KMgBi [#129]; GGA-PBEsol; volume 33.0 Å³/atom
MgTiCl₆ [#148]; HSE; elastic constant C33 64.17 GPa; elastic constant C44 23.99 GPa; Poisson's ratio (Hill average) 0.164; longitudinal speed of sound in a polycrystal 4.428 km/s; transverse speed of sound in a polycrystal 2.807 km/s; elastic Debye temperature 322.4 K
Cu₄Cd₂HfSnS₈ [#38], -0.8% uniaxial strain along [100]; PET-MAD-S 1.6+D3(BJ) (machine-learned potential); volume 20.7 Å³/atom
C₂₆H₂₆S₂ [#2], at 2 GPa; rVV10 (remark: doubtful: the cell isn't fully relaxed); calculated band gap 2.15 eV
ZrAuSn [#186]; r²SCAN; density 10.75 g/cm³; mean distance to the nearest neighbour 2.816 Å; lattice constant a 4.679 Å; lattice constant c 6.632 Å; shortest distance from Au to another atom 2.746 Å
CuGeP₂ [#40]; r²SCAN; density of states within about 0.4 eV of the Fermi level 0.314 states/eV per atom; energy relative to the I-42d order -0.232 meV/atom
Mn3FeCo2 [P4/mmm]; PBEsol+DMFT; largest lasting moment of a d shell in the paramagnet 3.088 μB; largest instantaneous moment of a d shell 3.358 μB
ScSb₃Se₄Te₂, nanosheet, +1% uniaxial strain in its plane, at right angles to a shortest lattice vector; r²SCAN; transverse strain in the plane -0.203 %
Zr₃Ni₃Al₂Ga [#38]; GGA-PBEsol; reflectance at 589 nm 59.01 %; refractive index at 589 nm 3.694; extinction coefficient at 589 nm 3.743; refractive index at 193 nm 1.434; extinction coefficient at 193 nm 2.042
InSbSe₂ [#160]; DFT-LDA; volume 27.0 Å³/atom
NaCaPbNbO₆ [#216]; MACE-MPA-0 (machine-learned potential); lowest optical phonon at the zone centre (negative if imaginary) -214.7 cm⁻¹
RbIBr₂ [#166], +2.4% uniaxial strain along [0001], other dimensions held; GGA-PBEsol; hole mass (harmonic mean over directions) 2.020 m_e; energy relative to the unstrained cell 1.391 meV/atom; uniaxial stress, positive in tension 0.344 GPa
W₂Mo₂SeTe₇ [#156], +1% uniaxial strain along [1-100]; rev-vdW-DF2; volume 24.9 Å³/atom
RuSi₃O₈ [#71]; GGA-PBEsol; net moment 0.14 μB/atom
Sc₂TaNbO₈ [#30], +2.4% biaxial strain in the (001) plane; r²SCAN (remark: doubtful: the result may have an error that comes from the set-up or the analysis); mean electron mass 1.23 m_e
α-SnSe, +1.5% uniaxial strain along [001], other dimensions held; rev-vdW-DF2; hole mass (harmonic mean over directions) 0.280 m_e; energy relative to the unstrained cell 0.648 meV/atom; uniaxial stress, positive in tension 0.558 GPa; vs lab value: unstrained SnSe (orthorhombic, Pnma): hole mass = 0.15 m_e (density-of-states)
PbCd₄Te₅ [#44]; PET-MAD-S 1.6 (machine-learned potential); volume 37.4 Å³/atom
ScHfCoNi [#216], +3.38% shear strain between [001] and [110]; DFT-LDA; density of states within about 0.2 eV of the Fermi level 0.857 states/eV per atom; mean Fermi velocity 4.135 10⁵ m/s
Cs₂TiI₃Cl₃ [#42]; r²SCAN; hole mass (harmonic mean over directions) 0.724 m_e
W₂Si [#162], +2% biaxial strain in the (0001) plane; GGA-PBEsol; density of states within about 0.2 eV of the Fermi level 0.421 states/eV per atom; energy relative to the unstrained cell 4.805 meV/atom; mean in-plane stress, positive in tension 2.393 GPa
Zn₂Pb₂SSe₂Te [#38]; MS2 (remark: doubtful); mean electron mass 0.33 m_e
TeAs₂ [#164], +0.75% uniaxial strain along [1-100]; SCAN+rVV10; energy relative to the unstrained cell 0.307 meV/atom; uniaxial stress, positive in tension 0.563 GPa
TaSn₂PtS₈ [#10]; revTPSS; calculated band gap 0.00 eV
Ag2CoSiTe4 [I-42m], +2.4% biaxial strain in the (001) plane, other dimensions held; r²SCAN; mean distance to the nearest neighbour 2.650 Å; shortest distance from Si to its first shell of neighbours 2.585 Å; longest distance from Si to its first shell of neighbours 2.585 Å
In₅AlP₄Sb₂ [#156]; SevenNet-l3i5 (machine-learned potential); energy of formation -0.18 eV/atom
pentaerythritol (C₅H₁₂O₄); HSE06+D3; calculated smallest direct gap 6.958 eV; hole mass (harmonic mean over directions) 3.005 m_e
AgCuBi [#139]; GGA-PBEsol; bulk modulus 84 GPa
C₁₁H₁₇NO₃ [#1], at 2 GPa; HSE06+D3(BJ); calculated smallest direct gap 5.813 eV
cubic perovskite BaNbO3 [Pm-3m]; LAK; volume 14.5 Å³/atom; vs lab value: volume = 13.18 Å³/atom (diffraction)
C₁₄H₁₂N₂O₄ [#2], +1.6% biaxial strain in the (001) plane; HSE06+D3 (remark: doubtful: the cell may not be fully relaxed); calculated smallest direct gap 4.212 eV
In₂Ga₂N₂AsSb [#5]; r2SCAN+rVV10; density of states within about 0.2 eV of the Fermi level 0.058 states/eV per atom
ZnMn2TiO6 [R3], +0.75% biaxial strain in the (0001) plane; revPBE0; largest spin moment on one atom 4.341 μB